Computed values

We ran PBE+D3 on NaCl-type lithium bromide and found that its calculated E_gap is 5.15 eV. When LiBr (Fm-3m) is measured, the band gap is 7.6 eV.
When Zr2N2S (P-3m1) (-1% biaxial strain in the (0001) plane) is calculated with WC, the hole conductivity effective mass (directional harmonic mean) is 0.410 mₑ.
When fluorite-type PtAl2 (Fm-3m) (+4.5% biaxial strain in the (110) plane, other dimensions held) is calculated with PBEsol, the mean nearest-neighbour distance is 2.616 angstrom, the shortest Pt nearest-neighbour distance is 2.616 angstrom and the longest Pt–X distance (X = first-shell neighbor) is 2.646 angstrom.
When antifluorite Li2S (Fm-3m) (-2% uniaxial strain along [111]) is calculated with PET-OMAD-S (machine-learned potential), the strain energy is 1.465 meV/atom and the σ (uniaxial, tension positive) is -1.587 GPa.